Task: estimate the PBE result for W4AlC3 (P63/mmc).
Answer: density 13.54 g cm⁻³, average nearest-neighbor distance ⟨d_NN⟩ 2.223 Å, a 3.113 Å, c-axis lattice parameter 23.33 Å and mean first-shell distance at the W site 2.165 Å

Q: What does r2SCAN give for B2 MnPd (Pm-3m) (remark: not the ground state)?
A: The V/N is 15 Å³/atom.
In experiments on it, the volume is 15.63 Å³/atom (diffraction).